First-principles data

- Sn₂GeSe₃ (space group P3̄m1), -1.5% (101̄0) biaxial strain: DFT (PBEsol) calculated energy gap 0.00 eV
- M'-YTaO₄ (space group P2/c), +1.6% strain applied along the [100] axis: HSE06@PBE calculated energy gap 5.92 eV; vs experiment: YTaO4 (P2/c): optical gap = 5.1 eV (at an unstated temperature, from absorption and luminescence, on a powder)
- ordered GaSe₀.₅S₀.₅ (space group R3m), +1.12% [11̄00]/[0001] shear strain: PBE+D3(BJ) calculated energy gap 1.14 eV
- AlSiGeTaO₈ (space group I4̄m2): GLLB-SC orientationally averaged effective hole mass (harmonic average) 1.618 m₀
- ScPb₂TaO₆ (space group Pmm2): DFT (PBEsol) calculated energy gap 2.44 eV
- Ba₃ZrTi₂O₉ (space group P3̄m1), +1.5% [0001]/[11̄00] shear strain: PET-MAD-S 1.6+D3(BJ) (machine-learned potential) energy relative to the unstrained structure 1.010 meV atom⁻¹, shear stress 1.639 GPa
- SnZrTiS₆, free-standing 2D crystal: HSE06 hybrid DFT EA 5.73 eV
- GdCr₄Al₈ (space group I4/mmm): PBE+U atomic volume 15.6 Å3/atom
- TaP (space group I4₁md), +2.25% [100]/[001] shear strain: PET-OMAD-S (machine-learned potential) (remark: without LO-TO splitting) maximum zone-center phonon frequency (no LO-TO splitting) 397 cm-1; vs experiment: unstrained TaP (I41md): highest zone-centre phonon = 411 cm⁻¹ (single crystal, Raman at room temperature)
- B2 AuCd: r2SCAN meta-GGA (remark: without LO-TO splitting) maximum zone-center phonon frequency (no LO-TO splitting) 113 cm-1
- MgCo₂Sn₂S₂ (space group C2/m), -4.5% equibiaxial strain in (001), other strain components zero: DFT (PBE) DOS within ~0.2 eV of EF 0.513 states/eV per atom, largest atomic spin magnetic moment 0.000 μ_B, energy relative to the unstrained structure 40.78 meV atom⁻¹, average in-plane stress (σxx + σyy)/2 (tensile > 0) -9.158 GPa
- HfSn₂S₃Se₃, free-standing 2D crystal: DFT-LDA calculated smallest direct gap 0.788 eV
- VTaSi4 (space group C2/m): r2SCAN meta-GGA ΔEf -0.35 eV atom⁻¹
- WMoS4, sheet: HSE03 calculated energy gap 2.19 eV
- Al6N5P (space group P3m1), +2% biaxial strain in the (0001) plane: DFT (PBE) DOS within ~0.4 eV of EF 0.045 states/eV per atom
- pyrochlore Cd₂Ta₂O₇, +2.25% [001]/[110] shear strain: HSE06@PBE calculated energy gap 3.62 eV; vs experiment: unstrained Cd2Ta2O7 (Fd-3m): band gap = 3.35 eV
- ordered Sn₀.₅Ge₀.₅O (space group Cmc2₁), external pressure of 1 GPa: rev-vdW-DF2 distance from Sn to its farthest first-shell neighbor 2.453 angstrom, relative volume variation -3.377 %
- Ga₂AlP₃ (space group Imm2): DFT-LDA orientationally averaged effective hole mass (harmonic average) 0.245 m₀
- Si₂C₃ (space group I4̄m2), +2.4% [001] uniaxial strain, lateral dimensions fixed: GFN1-xTB (tight binding) energy relative to the unstrained structure 7.562 meV atom⁻¹, axial stress under uniaxial loading (tensile positive) 9.982 GPa
- In5AsSb4 (space group P4/mmm): PET-OMAD-S (machine-learned potential) ΔEf 0.08 eV atom⁻¹
- TiSiC2 (space group R3m): DFT (PBEsol) ε(0) 20.1
- NiPdSi (space group F4̄3m): PET-OMat-S (machine-learned potential) (remark: without LO-TO splitting) maximum zone-center phonon frequency (no LO-TO splitting) 344 cm-1
- cubic LuH₂: r2SCAN meta-GGA frequency of the lowest Γ-point optical mode (negative values denote imaginary frequencies) 998.9 cm-1
- antiperovskite Ca₃PbO: CHGNet 0.3.0 (machine-learned potential) longitudinal wave speed cL in a polycrystal 4.262 km/s, isotropic aggregate VS 1.976 km/s, ΘD (elastic) 231.6 K